{"formula": "ordered Ta0.5Nb0.5As2(010)", "sg": "Cm", "case": "6.7 Å film", "xc": "DFT-PBEsol", "surface formation energy [J m⁻²]": 1.8}
{"formula": "InAlPAs", "sg": "R3m", "case": "(11-20) surface, 12.2 Å film", "xc": "r2SCAN+rVV10", "remark": "doubtful: it includes the strain energy of another functional's geometry", "surface formation energy [J m⁻²]": 0.8}
{"formula": "scheelite-type MoO4Sr", "sg": "I4_1/a", "xc": "DFT-r2SCAN", "volume per atom [Å^3/atom]": 15, "observed": "volume 14.59 Å³/atom (diffraction)"}
{"formula": "Cl9Cs3P2", "sg": "P-3m1", "case": "Zn_P center, 1 in 4", "xc": "DFT (LDA)", "calculated largest energy gap near the Fermi level [eV]": 2.033, "calculated gap between the highest occupied and lowest unoccupied levels [eV]": 0.000}